Calculated properties

The (001) surface of rock-salt TiN (space group Fm-3m) (10.6 Å film) was studied in r²SCAN, where its DOS within ~0.2 eV of EF equals 0.418 states/eV per atom.

Within r²SCAN, trigonal WSSe (space group P-3m1) is found to have a directionally averaged hole effective mass (harmonic mean) of 0.751 m_e.

Within HSE, the (11-20) trigonal ordered CdS0.5Te0.5 surface (space group P3m1) (6.5 Å thick film) is found to have a calculated lowest direct band-gap energy E_dir of 2.643 eV.

Ba2FeNbO6 (space group Amm2) was studied in GGA-PBE (remark: not the ground state), where its a-axis lattice constant equals 8.424 Å, its b equals 5.708 Å and its cell length c equals 5.711 Å.

As measured, bulk Na (phase not stated) has a band gap of 0 eV (a metal, no gap). Within GGA-PBEsol, the (0001) surface of Na (space group P63/mmc) (15.5 Å film) is found to have a calculated energy gap of 0.0 eV.

SnGeO4 (space group P21/c) was studied in GGA-PBE, where its volume per atom equals 11 Å³ per atom.

Within GGA-PBE, tetragonal Co2NiSi6 (space group I4/mmm) is found to have an a-axis lattice constant of 3.797 Å, a cell length c of 16.13 Å, a D_calc of 4.927 g/cm^3, a mean nearest-neighbour (NN) spacing of 2.312 Å and a minimum interatomic distance of 2.300 Å.

the (10-10) wurtzite InN surface (space group P63mc) (6.1 Å thick film) was studied in HSEsol, where its ionisation energy equals 5.8 eV.

Experimentally, NaMnAs (P4/nmm) has an ordered moment of 4.01 μB (PbFCl type, for Mn, extrapolated to 0 K). Within GGA-PBEsol, tetragonal NaMnAs (space group P4/nmm) is found to have a largest atomic spin magnetic moment of 3.225 μB.

Within LDA, Cd substituting for Bi in Mg3Bi (space group Pm-3m) (25% Cd) is found to have a DOS within ~0.4 eV of EF of 0.416 states/eV per atom.

C substituting for N (next to 3 Ga and 3 In) in GaAlInN3 (space group P3m1) (16.7% C) was studied in r²SCAN, where its calculated E_gap (HOMO-LUMO) equals 0.000 eV.

the (100) tetragonal ThCoSi3 surface (space group I4mm) (6.2 Å thick film) was studied in r2SCAN+rVV10, where its DOS within ~0.2 eV of EF equals 0.543 states/eV per atom.

HfPtGe2 (space group Pmn21) was studied in GGA-PBEsol, where its volume per atom equals 18 Å³ per atom.

The (10-10) surface of MgIn5 (space group P-62m) (5.0 Å film) was studied in GGA-PBE, where its mean nearest-neighbour (NN) spacing equals 3.142 Å, its geometric slab thickness excluding atomic radii equals 3.260 Å and its minimum interatomic distance equals 3.129 Å.

Within GGA-PBEsol, the (010) monoclinic Sc2AlInN4 surface (space group Cm) (6.3 Å thick film) is found to have a mean nearest-neighbour (NN) spacing of 1.998 Å, a geometric slab thickness excluding atomic radii of 5.082 Å and a minimum interatomic distance of 1.884 Å.

Within AM05, tetragonal BaSrHfZrO6 (space group P4/nmm) is found to have a calculated energy gap of 3.4 eV.

In experiments on MgO (rocksalt, Fm-3m), the electron affinity is 0.85 eV (300 K). The (001) surface of MgO (space group Fm-3m) (6.3 Å film) was studied in GGA-PBEsol, where its electron affinity χ equals 1.7 eV.

trigonal Ti4S2Se3Te3 (space group P3m1) was studied in LDA, where its DOS within ~0.4 eV of EF equals 0.691 states/eV per atom.

the (100) eta2-AlCu surface (15.9 Å thick film) was studied in GGA-PBE, where its DOS within ~0.2 eV of EF equals 0.294 states/eV per atom.

monoclinic Cd3Zn2S2Se3 (space group Cm) was studied in Stillinger-Weber (force field) (remark: without LO-TO splitting), where its ω_max(Γ) equals 425 cm^-1.

Within LDA, the (100) orthorhombic AgLiS surface (space group Cmcm) (4.5 Å thick film) is found to have a calculated lowest direct band-gap energy E_dir of 2.363 eV.

Within PET-OMat-S+D3(BJ) (machine-learned potential), the (110) chalcopyrite AgGaS2 surface (space group I-42d) (4.1 Å thick film) is found to have a specific surface energy of 0.5 J/m2.

A neutral native oxygen interstitial in ilmenite-type NaNbO3 (space group R-3) (40-atom cell, chemical potentials of the pure elements) was studied in RPBE (remark: doubtful: it includes the strain energy of another functional's geometry), where its E_f equals 1.5 eV.

the (100) orthorhombic TiNbB2 surface (space group Pmn21) (9.3 Å thick film) was studied in GGA-PBE, where its mean nearest-neighbour (NN) spacing equals 2.050 Å, its geometric slab thickness excluding atomic radii equals 7.768 Å and its minimum interatomic distance equals 1.740 Å.

A sheet of rhombohedral ordered AlSe0.5S0.5 (space group R3m) (number of layers: 4) was studied in HSE06+D3(BJ), where its calculated energy gap equals 2.2 eV.

Within r²SCAN, a neutral missing oxygen atom (site 3 of 3) in orthorhombic ordered Ge0.25Si0.75O2 (space group Cmmm) (24-atom cell, chemical potentials of the pure elements) is found to have an E_f of 5.2 eV.

Experimentally, SiO2 (P3221) has a volume of 13.03 Å³/atom (diffraction). SiO2 (space group Pna21) was studied in non-SCC DFTB (tight binding), where its volume per atom equals 14 Å³ per atom.

the (010) monoclinic ordered In0.5Al0.5P surface (space group Cm) (6.0 Å thick film) was studied in HSE06@PBE, where its electron affinity χ equals 4.1 eV.

Within PBE+rVV10L, a sheet of monoclinic ZrSnS2Se2 (space group P2/m) (number of layers: 2) is found to have a WF of 6.1 eV.

the (110) CrVO4-III surface (13.8 Å thick film) was studied in GGA-PBE, where its electron affinity χ equals 4.4 eV.

the (100) tetragonal Ga2AlP3 surface (space group I-4m2) (7.7 Å thick film) was studied in RPBE, where its electron affinity χ equals 4.1 eV.

As measured, InAs (F-43m) has a band gap of 0.36 eV (zinc blende). Within HSE, zinc-blende InAs is found to have a calculated energy gap of 0.2 eV.